{"formula": "beta-Sn", "sg": "I4₁/amd, tetragonal", "xc": "vdW-DF-cx", "volume [Å³/atom]": 28, "observed": "volume = 27.06 Å³/atom (298 K, diffraction)"}
{"formula": "tetragonal Li₂SrTa₂S₇", "sg": "I4/mmm, tetragonal", "case": "at 2 GPa", "xc": "PET-OMAD-S (machine-learned potential)", "volume [Å³/atom]": 19}
{"formula": "V2O5", "sg": "P-1", "case": "+2% biaxial strain in the (100) plane", "xc": "PBE+D3(BJ)", "volume [Å³/atom]": 13, "observed": "unstrained V2O5 (Pmmn): volume = 12.65 Å³/atom (diffraction)"}
{"formula": "trigonal ordered In₀.₂₅Ga₀.₇₅Te", "sg": "P3m1, trigonal", "xc": "PBE+D3", "volume [Å³/atom]": 32}
{"formula": "zinc blende ZnS", "sg": "F4̄3m, cubic", "case": "-0.5% biaxial strain in the (111) plane", "xc": "PET-OMat-S (machine-learned potential)", "volume [Å³/atom]": 20, "observed": "unstrained ZnS (F-43m): volume = 20.51 Å³/atom (diffraction)"}
{"formula": "monoclinic ordered In₀.₂Ga₀.₈As₀.₅Sb₀.₅", "sg": "Cm, monoclinic", "xc": "PET-OMat-S (machine-learned potential)", "volume [Å³/atom]": 28}
{"formula": "rhombohedral ordered MnTe₀.₅Se₀.₅", "sg": "R3̄m, rhombohedral", "xc": "DFT-PBEsol", "volume [Å³/atom]": 20}
{"formula": "rhombohedral LaNdH₆", "sg": "R3̄m, rhombohedral", "case": "+0.75% biaxial strain in the (0001) plane", "xc": "DFT (LDA)", "volume [Å³/atom]": 10}
{"formula": "γ-VH₂", "sg": "Fm3̄m, cubic", "xc": "DFT-PBEsol", "volume [Å³/atom]": 6, "observed": "volume = 6.49 Å³/atom (diffraction)"}
{"formula": "FeCoNi", "sg": "P3m1", "case": "-1.5% uniaxial strain along [0001]", "xc": "SevenNet-l3i5 (machine-learned potential)", "volume [Å³/atom]": 11}
{"formula": "monoclinic Co₃Ni₂Si₁₀", "sg": "C2/m, monoclinic", "case": "-1% uniaxial strain along [010]", "xc": "GFN1-xTB (tight binding)", "volume [Å³/atom]": 14}
{"formula": "layered perovskite Na₂La₂Ti₃O₁₀", "case": "at 4 GPa", "xc": "DFT-PBEsol", "volume [Å³/atom]": 12, "observed": "Na2La2Ti3O10 (I4/mmm) at ambient pressure: volume = 12.36 Å³/atom (diffraction)"}